Computed values

According to PET-OMat-S (machine-learned potential), ordered AlSb0.5As0.5 (Pca21, no. 29) (superlattice with 2/2 periodicity) has a bulk modulus B of 57 GPa.

At the LAK level, hexagonal TiB2 shows a calculated bandgap of 0.00 eV. As measured, TiB2 (P6/mmm) has a band gap of 0 eV (a metal, no gap).

At the DFT-PBEsol level, HfWN2 (P-6m2) shows a mean atomic volume of 10.6 A^3/atom.

According to RPBE, half-Heusler BiPtGd has a maximum atom-resolved spin moment of 7.048 μ_B. Measurements on BiPtGd (F-43m) find an ordered moment of 7.6 μB (half-Heusler (MgAgAs type), for Gd, 0 K, neutron powder diffraction).

At the DFT-r2SCAN level, Co3Ir (P63/mmc) shows a magnetic moment of 1.62 Bohr magnetons per atom.

At the DFT-PBEsol level, the Ni-Sn-Bi compound Ni2SnBi (P-6m2, no. 187) (superlattice with 3/3 periodicity) shows an enthalpy of formation of -0.17 eV per atom.

At the DFT-PBEsol level, ordered Cd0.5Zn0.5S0.5Se0.5 (P3m1, no. 156) shows a mean atomic volume of 23.6 A^3/atom.

According to HSEsol, a sheet of PtSeTe (two layers, turned 180°, Te over Se) (remark: doubtful) has a conduction band minimum below the vacuum level of 5.27 eV.

According to vdW-DF-cx, a freestanding sheet of AsSbSe2Te (2L, parallel orientation, Se eclipsing Se) (remark: doubtful) has an E_vac − E_VBM of 5.42 eV.

According to DFT (LDA), a freestanding sheet of cadmium fluoride CdF2 (2L, parallel, top-layer F over bottom-layer Cd) has a conduction band minimum below the vacuum level of 5.82 eV.

According to LAK, MnCdSn2N2P2 (P3m1) (1 + 1 superlattice) has a magnetic moment of 0.34 Bohr magnetons per atom.

At the BLYP level, rock-salt NaCl shows a static relative permittivity of 7.0. Measurements on it find a static permittivity of 5.9 (halite, at 1 MHz).

According to DFT (LDA), a freestanding sheet of titanium selenide TiSe2 (two monolayers stacked with a 180° twist, selenium above deeper-lying selenium) (remark: doubtful) has a work function φ of 5.59 eV.

According to MACE-MPA-0 (machine-learned potential), SnPbSTe (Pmm2, no. 25) has a mean atomic volume of 31.8 A^3/atom.

According to DFT (LDA), a sheet of SnSSe (two layers, turned 180°, S over S) (remark: doubtful) has a conduction band minimum below the vacuum level of 5.39 eV.

At the DFT-PBEsol level, ordered Al0.5In0.5BN2 (P3m1, no. 156) (superlattice with 3/3 periodicity) shows a theoretical density of 4.938 g cm⁻³, an average nearest-neighbour interatomic distance of 1.672 Å, a cell length a of 2.934 Å, a lattice parameter c of 29.69 Å, a mean Al–neighbor distance (4 nearest neighbors) of 1.847 Å and a mean In–neighbor distance (4 nearest neighbors) of 2.067 Å.

According to TPSS, BaSrZrSnO6 (Pmm2) (2 + 2 superlattice) has a hole effective mass (harmonic mean over directions) of 1.191 mₑ.

At the PW91 level, the vanadium molybdenum nitride VMoN2 (P-6m2, no. 187) (remark: doubtful: it includes the strain energy of another functional's geometry) shows an enthalpy of formation of -0.77 eV per atom.

At the DFT-PBE level, Mo2Ti2CN3 (P3m1, no. 156) shows a mean atomic volume of 10.1 A^3/atom.

At the DFT-r2SCAN level, the sodium silver chloride NaAgCl2 (Pmmm, no. 47) (superlattice with 3/3 periodicity) (remark: doubtful: it includes the strain energy of another functional's geometry) shows an enthalpy of formation of -1.36 eV per atom.

At the DFT-PBEsol level, rock-salt CaTe (Fm-3m) shows a mean atomic volume of 31.2 A^3/atom. When it is measured, the volume is 31.93 Å³/atom (diffraction).

According to PBE+D3, a sheet of InTe has a conduction band minimum below the vacuum level of 3.80 eV.

According to HSE06@PBE, a freestanding sheet of ordered In0.5Ga0.5S0.5Se0.5 (2L, θ = 0°, S-over-hollow registry) (remark: doubtful) has an E_vac − E_VBM of 5.68 eV.

According to DFT-r2SCAN, ordered Zr0.5Ti0.5Si (Pmn21, no. 31) (remark: doubtful: it includes the strain energy of another functional's geometry) has an enthalpy of formation of -0.88 eV per atom.